DFT results

formula  space group  case  method  remark  result  expt.
V (vanadium metal)  No. 229  (311) surface plane, 5.9 Å thick  PBE  -  electronic DOS in a window of about ±0.2 eV centered on the Fermi energy 1.677 states/eV per atom  -
CoNiCuSn  P21/m  (010) surface, 8.6 Å film  PBE  -  magnetic moment 0.4 μ_B/atom  -
YInScAlO6  R3  -  PBE  doubtful  reciprocal of the direction-averaged inverse hole effective mass 3.008 m0  -
In$_3$PAsSb  No. 44  -  LDA  -  cell volume per atom 28 Å3/atom  -
Al5Ga3PAs7  Cm  -  revPBE  -  E$_{form}$ -0.5 eV/atom  -
CuAl5  P2/m  -  PBEsol  -  electronic DOS in a window of about ±0.2 eV centered on the Fermi energy 0.392 states/eV per atom  -
Sn$_2$S$_3$Se  No. 156  V$_{\mathrm{Se}}^{0}$ center, 24-atom cell, chemical potentials of the pure elements  PBE+D3(BJ)  -  formation energy 1.4 eV  -
hcp metallic silver  -  V$_{\mathrm{Ag}}^{0}$ center, 36-atom cell, chemical potentials of the pure elements  EAM (force field)  -  formation energy 1.0 eV  Ag (Fm-3m): vacancy formation energy 1.09 eV (length and x-ray expansion)
SnGeSeTe(110) surface  No. 99  5.9 Å thick  PBE  -  E$_{vac}$ − E$_{CBM}$ 3.4 eV  -
ZnMgSe$_2$(11$\bar{2}$0) surface  No. 156  4.1 Å thick  LDA  -  E$_{vac}$ − E$_{VBM}$ 6.5 eV  -
anti-CdI2-type dititanium monoxide(10$\bar{1}$0) surface  -  5.2 Å thick  PBE  -  mean nearest-neighbour distance 2.026 Å; film thickness t from the outermost nuclear positions 3.732 Å; smallest interatomic separation 1.980 Å  -
IrCo3Ni2  P-3m1  (10-10) surface, 8.8 Å film  vdW-DF-C09  -  magnetic moment 1.1 μ_B/atom  -
GaAlO3  Cm  -  vdW-DF-C09  -  E$_{form}$ -2.6 eV/atom  -
ZnHg$_4$Se$_5$  No. 160  -  PBEsol  doubtful: it includes the strain energy of another functional's geometry  E$_{form}$ -0.3 eV/atom  -
Pb$_2$CrO$_5$  No. 12  Cr$_{\mathrm{Pb}}^{0}$ center (5-fold site), cell size N$_{atoms}$ = 32  HSE06  doubtful  calculated largest energy gap near the Fermi level 1.955 eV  Pb2CrO5 (C2/m): band gap 2.4 eV (film, spectral photoconductivity)
RuZrCaSrO$_6$  No. 82  -  PBEsol  -  magnetic moment 0.2 μ_B/atom  -
ZnCoMn$_2$F$_8$  No. 10  -  PBE  -  max. atomic spin moment m$_s$ 4.479 μ_B; energy of mixing ΔE$_{mix}$ (reference states: Co$_3$ZnF$_8$ and Mn$_3$ZnF$_8$, both in space group P2/m) 3.429 meV atom⁻¹  -
Te (tellurium)  No. 65  (100) surface plane, 9.0 Å thick  optB88-vdW  -  γ$_{surf}$ 0.4 J/m2  -
Co$_4$Ti$_3$ZrSb$_4$  No. 215  -  PET-OMat-S (machine-learned potential)  -  bulk elastic modulus 133 GPa  -
LaNbO$_4$ (lanthanum orthoniobate)  No. 88  Ti$_{\mathrm{Nb}}$ center, on 1 of 4 sublattice sites  PBE  -  total magnetization of the cell 1 μ_B; max. atomic spin moment m$_s$ 0.137 μ_B  -
Ti$_4$CN$_3$  No. 221  -  PBEsol  -  bulk elastic modulus 295 GPa  -
BaGeO3  P212121  (001) surface, 6.4 Å film  LAK  doubtful: it includes the strain energy of another functional's geometry  γ$_{surf}$ 0.5 J/m2  -
FeNi  No. 5  -  PBEsol  -  electronic DOS in a window of about ±0.2 eV centered on the Fermi energy 0.845 states/eV per atom; spin polarisation in the vicinity of the Fermi level -55.05 %; max. atomic spin moment m$_s$ 2.572 μ_B  FeNi (alloy, Fm-3m): ordered moment 2.6 μB (for Fe, neutron diffuse scattering)
TlNa$_4$Cl$_4$Br(11$\bar{2}$0) surface  No. 166  8.1 Å thick  PBEsol  -  calculated bandgap energy 3.5 eV  -